Computed values

r2SCAN run on Sn3Ge5 [Cm] finished: volume = 27.4 Å³ per atom
CHGNet 0.3.0 (machine-learned potential) run on BaSrTi2O6 (barium strontium titanium oxide) [P4mm], +1.5% biaxial strain in the (001) plane finished: volume = 13.0 Å³ per atom
PET-OMAD-S+D3(BJ) (machine-learned potential) run on BaZn2As2 (barium zinc arsenide) [Pnma], -3% uniaxial strain along [100] finished: volume = 21.3 Å³ per atom [measured: unstrained BaZn2As2 (Pnma): volume = 23.19 Å³/atom (diffraction)]
PBEsol run on Zn4SSe2Te [Pmm2], +2% uniaxial strain along [100] finished: volume = 23.0 Å³ per atom
PBEsol run on Al2HgSn intermetallic [Cm] finished: volume = 20.9 Å³ per atom
PBEsol run on GaCdInO4 (gallium cadmium indium oxide) [R3m] finished: volume = 12.7 Å³ per atom
r2SCAN run on NbWO4 (niobium tungsten oxide) [Cmmm], -2.4% uniaxial strain along [100] finished: volume = 11.3 Å³ per atom
PBEsol run on rock-salt YSb [Fm-3m] finished: volume = 28.6 Å³ per atom [measured: volume = 29.28 Å³/atom (diffraction)]
EAM (force field) run on PtAu intermetallic [Fd-3m] finished: volume = 17.1 Å³ per atom
MACE-MPA-0 (machine-learned potential) run on AgCd2AlTe4 (silver cadmium aluminum telluride) [Pm] finished: volume = 34.4 Å³ per atom
optB88-vdW run on Au2PdAg intermetallic [F-43m] finished: volume = 17.3 Å³ per atom
MEAM (force field) run on MnFe2CoNi8 intermetallic [P4/mmm] finished: volume = 11.2 Å³ per atom